Calculated properties

orthorhombic vanadium aluminum boride (VAlB) [Cmcm] was studied in r2SCAN, where its mean atomic volume equals 10.8 Å3/atom.
rhombohedral niobium tungsten titanium carbide (NbWTi2C4) [R3m] was studied in r2SCAN, where its mean atomic volume equals 10.5 Å3/atom.
Experiment gives BBr3 (P63/m) a volume of 30.65 Å³/atom (diffraction). hexagonal BBr3 (boron bromide) [P6_3/m] was studied in PBEsol+D3, where its mean atomic volume equals 28.1 Å3/atom.
Within r2SCAN, monoclinic Ga2Ag2GeO6 [C2/m] (at 9 GPa) is found to have a mean atomic volume of 11.4 Å3/atom.
AuC2N3 [Cmcm] (-2.4% biaxial strain in the (001) plane) was studied in r2SCAN+rVV10, where its mean atomic volume equals 12.9 Å3/atom.
Within OFR2, triclinic CsSeO4 [P-1] (remark: doubtful: it relaxed to a cell whose proportions differ from the given one's by over 8%) is found to have a mean atomic volume of 19.0 Å3/atom.
Within r2SCAN, Au8Sn [I4/mmm] is found to have a mean atomic volume of 18.1 Å3/atom.
Within MACE-MPA-0 (machine-learned potential), brownmillerite-type C2A is found to have a mean atomic volume of 11.7 Å3/atom.
Within MS1, tetragonal barium bismuth oxide (Ba5Bi2O2) [P4/mmm] is found to have a mean atomic volume of 34.6 Å3/atom.
Within LDA, Y2AgCu [P4/mmm] is found to have a mean atomic volume of 20.9 Å3/atom.
Within PET-MAD-S 1.6 (machine-learned potential), tetragonal HfGe2N4 [I-42d] is found to have a mean atomic volume of 11.8 Å3/atom.
Within PET-OMat-S (machine-learned potential), B2Al3As5 [I-4m2] is found to have a mean atomic volume of 19.4 Å3/atom.
Within PBEsol, HfS [I41md] is found to have a mean atomic volume of 16.6 Å3/atom.
Sn2HfSiO8 [C2/m] was studied in AM05, where its mean atomic volume equals 11.1 Å3/atom.
orthorhombic Sn2Ge3SeTe4 [Imm2] was studied in HISS, where its mean atomic volume equals 29.0 Å3/atom.
Within PET-OMat-S+D3(BJ) (machine-learned potential), NaAlSe2 [C2/c] (+0.8% biaxial strain in the (001) plane) (remark: doubtful: it relaxed to a cell whose proportions differ from the given one's by over 8%) is found to have a mean atomic volume of 23.4 Å3/atom.